Computed values

Li3 O4 Rh1 (#65) by TASK => largest local magnetic moment (spin contribution) 1.076 μB
F6 Ga1 V1 (#148), +1.5% (0001) biaxial strain by TM => largest local magnetic moment (spin contribution) 1.830 μB, total energy per atom referenced to zero strain -0.125 meV/atom, average in-plane stress (tensile positive) 0.854 GPa
Mg4 Mn1 Se2 Te3 (#44) by DFT-r2SCAN (remark: not the ground state) => largest local magnetic moment (spin contribution) 4.562 μB
Cr1 Nb1 O6 Sr2 (#12), under uniaxial strain of +1% in the [010] direction by BEEF-vdW (remark: not the ground state) => largest local magnetic moment (spin contribution) 2.676 μB
C5 Cu1 Fe1 N6 O1 (#107), +2.4% (001) biaxial strain by DFT-HSE06 => largest local magnetic moment (spin contribution) 0.815 μB, total energy per atom referenced to zero strain 11.00 meV/atom, average in-plane stress (tensile positive) 3.458 GPa
Au2 Ti3 W1 (#123) by DFT-r2SCAN (remark: doubtful) => largest local magnetic moment (spin contribution) 1.047 μB
F6 Sr1 V1 (#166), +1% (11-20) biaxial strain by DFT-r2SCAN => largest local magnetic moment (spin contribution) 0.833 μB, total energy per atom referenced to zero strain -0.584 meV/atom, average in-plane stress (tensile positive) 0.359 GPa
CrSiTe3 (R-3), +2.4% uniaxial strain along [1-100], other dimensions held by MS1 => largest local magnetic moment (spin contribution) 3.155 μB; vs observed: unstrained CrSiTe3 (layered rhombohedral, R-3): ordered moment = 2.86 μB (single crystal, for Cr, 2 K, dc magnetization)
La2 Li1 O6 Ru1 (#12) by BLYP (remark: not the ground state) => largest local magnetic moment (spin contribution) 1.797 μB; vs observed: La2 Li1 O6 Ru1 (P21/c): ordered moment = 2.2 μB (powder, for Ru, neutron diffraction)
Ca1 Cr4 Mn1 Se8 (#216), under uniaxial strain of -0.5% in the [111] direction by DFT (LDA) => largest local magnetic moment (spin contribution) 4.648 μB
Cu2 F6 Sr1 (#162) by DFT (LDA) => largest local magnetic moment (spin contribution) 0.723 μB
O6 Ta1 Ti1 V1 (#102) by r2SCAN+rVV10 => largest local magnetic moment (spin contribution) 1.577 μB
MnGaSn (I4mm) by DFT-HSE06 (remark: not the ground state) => largest local magnetic moment (spin contribution) 3.690 μB
F2 Fe2 O1 Pb2 S2 (#139), under 4 GPa pressure by HISS => largest local magnetic moment (spin contribution) 3.488 μB
α-molybdenum trichloride (#12) by r2SCAN+rVV10 => largest local magnetic moment (spin contribution) 1.863 μB
Al1 Cr1 H6 (#148) by DFT (LDA) => largest local magnetic moment (spin contribution) 2.086 μB
Co1 K1 O2 (#129), +2% (001) biaxial strain by LDA+U (remark: not the ground state) => largest local magnetic moment (spin contribution) 2.986 μB
hexagonal Gd2O3 (P-3m1), -3.6% biaxial strain in the (10-10) plane, other dimensions held by HISS => largest local magnetic moment (spin contribution) 6.901 μB, total energy per atom referenced to zero strain 40.11 meV/atom, average in-plane stress (tensile positive) -13.69 GPa
Ag1 Br4 Co1 Cu1 (#82) by PBEsol+SOC => largest local magnetic moment (spin contribution) 2.321 μB, maximum on-site orbital magnetic moment (absolute value) 0.178 μB
scheelite erbium orthovanadate by DFT-PBEsol => largest local magnetic moment (spin contribution) 2.883 μB
Hf2 Se8 Sn1 V1 (#156) by DFT-HSE06 => largest local magnetic moment (spin contribution) 1.363 μB
NiSiO3 (nickel metasilicate) (#148), -2.25% strain along [0001], no Poisson relaxation by PBEsol+U => largest local magnetic moment (spin contribution) 1.789 μB
Ca2 O3 V1 (#71), under uniaxial strain of -0.8% in the [010] direction by HISS => largest local magnetic moment (spin contribution) 2.462 μB, total energy per atom referenced to zero strain 0.681 meV/atom, tension-positive uniaxial stress -2.238 GPa
Ba2 Bi1 O6 Os1 (#148), under uniaxial strain of +0.75% in the [1-100] direction by DFT-r2SCAN (remark: not the ground state) => largest local magnetic moment (spin contribution) 1.629 μB, total energy per atom referenced to zero strain 0.117 meV/atom, tension-positive uniaxial stress 0.718 GPa
Rb2MnI4 (I4/mmm), -1.5% biaxial strain in the (001) plane by r2SCAN+rVV10 => largest local magnetic moment (spin contribution) 4.570 μB
NaLi2MoF6 (R-3), +3% uniaxial strain along [0001] by TASK => largest local magnetic moment (spin contribution) 2.715 μB
Ag1 Cu1 F8 Sr2 (#69) by r2SCAN+D3(BJ) => largest local magnetic moment (spin contribution) 0.776 μB
Ca1 F6 Re1 (#148), -2% (11-20) biaxial strain by HSEsol => largest local magnetic moment (spin contribution) 1.775 μB
Cl3 F1 K2 V1 (#71) by DFT-HSE06 (remark: not the ground state) => largest local magnetic moment (spin contribution) 2.404 μB
Cr1 F6 Y1 (#148), lattice parameters set to BiCrF6 values by PBEsol+U => largest local magnetic moment (spin contribution) 2.887 μB
N4 Sc3 V1 (#65) by DFT-PBEsol (remark: doubtful: two programs disagree under PBEsol) => largest local magnetic moment (spin contribution) 0.372 μB
MnS2 (manganese disulfide) (#166), +3.6% (0001) biaxial strain by DFT-r2SCAN => largest local magnetic moment (spin contribution) 3.253 μB; vs observed: unstrained MnS2 (Pa-3): ordered moment = 5 μB (for Mn, 4.2 K)